Computed values

V4ZnGeC2 (space group No. 187); r2SCAN; V/N 11.8 Å3/atom
Sr2Mg5In3 (space group P-4m2), neutral In-on-Mg antisite (site 1 of 4), 30-atom cell, from the pure elements; HSE06 (remark: doubtful: it includes the strain energy of another functional's geometry); formation energy -0.72 eV
Mg2Cd2ZnS5 (space group No. 8); HSE06; theoretical band gap 3.06 eV
InSb (space group P42/mnm), (001) surface, 11.6 Å film; LDA; electron affinity 4.58 eV [lab value: InSb (F-43m): electron affinity 4.59 eV]
tetragonal AgGaS2, Bi substitutional on Ga, 1/8 substitution; DD-r2SCANH; theoretical widest band gap in the vicinity of the Fermi level 2.272 eV; theoretical HOMO-LUMO gap 2.272 eV [lab value: undoped AgGaS2 (I-42d): band gap 2.75 eV (298 K)]
D019 WIr3, (10-10) face, 4.8 Å thick film; HSE06; theoretical band gap 0.00 eV
Al2In3NAs3Sb (space group No. 8); PET-OMAD-S (machine-learned potential); Hill-averaged shear modulus G_H 27.24 GPa; Young's modulus (Voigt–Reuss–Hill average) 71.13 GPa; highest Γ-point phonon frequency of the simulation cell 687.0 cm⁻¹; E_mix (ref. Al5NAs3Sb and In5NAs3Sb, both Cm) -51.16 meV atom⁻¹; ν_H 0.306; speed of sound (longitudinal, polycrystalline) 4.282 km/s
Ga5N2As2Sb (space group No. 160), (11-20) face, 7.4 Å thick film; r2SCAN; average nearest-neighbor distance 2.169 angstrom; slab thickness d between the centres of the outermost atoms 7.413 angstrom; minimum nearest-neighbour distance 1.850 angstrom
Hf3Ti2S10 (space group C2/m); BEEF-vdW (remark: doubtful); electron band mass 0.86 m_e
Zr2Hf2S6TeSe (space group No. 8); rev-vdW-DF2; V/N 23.7 Å3/atom
Au6Zn8Ga (space group R-3), (10-11) surface, 11.9 Å film; r2SCAN+SOC (remark: doubtful: the cells may differ in a second way, such as a distortion that only some of them made, so their differences needn't come from the stated change); density of electronic states g(E) within roughly 0.2 eV on either side of the Fermi level 0.269 states/eV per atom
GaAlSbP (space group No. 6); PBEsol+D3(BJ) (remark: doubtful: it includes the strain energy of another functional's geometry); E_mix (ref. GaAlSb2 and GaAlP2, both R3m) 61.46 meV atom⁻¹
PbTiO3 (space group No. 12); LDA; theoretical band gap 2.37 eV
Fe5Ge3 (space group No. 229); HSE06 (remark: doubtful: it includes the strain energy of another functional's geometry); formation enthalpy 0.30 eV/atom
Ga6AlBAs8 (space group No. 6), neutral Al on the Ga site (site 5 of 6), 64-site supercell; HSE06; theoretical widest band gap in the vicinity of the Fermi level 1.021 eV; theoretical HOMO-LUMO gap 1.021 eV
In2AlPSb2 (space group No. 8), neutral vacant Sb site (site 1 of 4), pure-element reservoirs, 36-atom supercell; r2SCAN; formation energy 2.38 eV